Computed values

SnSi4Ge5 in I-4m2; GFN1-xTB (tight binding); Θ<sub>D</sub> (elastic) 331.0 K
Cs<sub>2</sub>FCl in P4/mbm; vdW-DF-C09; Θ<sub>D</sub> (elastic) 176.3 K
SnGeSi<sub>6</sub> in R3m; LDA; Θ<sub>D</sub> (elastic) 465.9 K
Ni; PBEsol; Θ<sub>D</sub> (elastic) 522.5 K; vs expt.: Debye temperature 390 K (fcc)
MoCo2Al in P4/mmm; PBE; Θ<sub>D</sub> (elastic) 571.5 K
Al<sub>6</sub>PAs<sub>3</sub>Sb<sub>2</sub> in Pmm2; PET-MAD-S 1.6+D3(BJ) (machine-learned potential); Θ<sub>D</sub> (elastic) 358.5 K
lithium niobate-type MgTiO<sub>3</sub>; PBEsol; Θ<sub>D</sub> (elastic) 708.6 K; vs expt.: MgTiO3 (R-3): Debye temperature 687 K (from elastic constants, from the density and sound velocities measured by Liebermann)
In<sub>3</sub>GaP<sub>3</sub>Sb in Pmm2; PBEsol (remark: doubtful); Θ<sub>D</sub> (elastic) 277.8 K
SnCuPF in P4/mmm; PBE; Θ<sub>D</sub> (elastic) 324.0 K
anatase-type ZrO<sub>2</sub> in I4<sub>1</sub>/amd; rigid-ion Morse (force field); Θ<sub>D</sub> (elastic) 524.1 K
ZrN in P6<sub>3</sub>/mmc, on the lattice of NbN; PBEsol; Θ<sub>D</sub> (elastic) 758.5 K; vs expt.: unstrained ZrN (Fm-3m): Debye temperature 515 K (calorimetric)
MgZnSi<sub>4</sub>O<sub>10</sub> in Amm2; r2SCAN; Θ<sub>D</sub> (elastic) 754.6 K
HfNbC<sub>2</sub> in P4/mmm; PBE; Θ<sub>D</sub> (elastic) 628.6 K
La<sub>2</sub>CoO<sub>4</sub> in Cmmm; MACE-MPA-0 (machine-learned potential) (remark: not the ground state); Θ<sub>D</sub> (elastic) 394.5 K
InGaPSb in Pmm2; PBE+D3(BJ); Θ<sub>D</sub> (elastic) 263.6 K
BC8 Si; PBEsol (remark: doubtful); Θ<sub>D</sub> (elastic) 636.1 K; vs expt.: Debye temperature 517 K (polycrystal, calorimetric, low-temperature heat capacity)
CaCdAsBr in Pmm2; PBE; Θ<sub>D</sub> (elastic) 126.3 K
rock-salt GaAs in Fm-3m; GFN1-xTB (tight binding); Θ<sub>D</sub> (elastic) 228.9 K; vs expt.: GaAs (F-43m): Debye temperature 345 K
fcc Co; r2SCAN; Θ<sub>D</sub> (elastic) 508.9 K; vs expt.: Debye temperature 410 K (cubic)
cubic GeTe in Fm-3m; PET-OMAD-S (machine-learned potential); Θ<sub>D</sub> (elastic) 247.2 K; vs expt.: GeTe (R3m): Debye temperature 166 K (calorimetric, from liquid-helium-range heat capacity)
RuNiCu in I4mm; PBEsol; Θ<sub>D</sub> (elastic) 438.0 K
potarite (PdHg) in P4/mmm; PBEsol; Θ<sub>D</sub> (elastic) 208.2 K
Al3B5As8 in Cm; PET-MAD-S 1.6 (machine-learned potential); Θ<sub>D</sub> (elastic) 461.4 K
In<sub>5</sub>PAs<sub>4</sub> in Cm; MACE-MPA-0 (machine-learned potential); Θ<sub>D</sub> (elastic) 225.1 K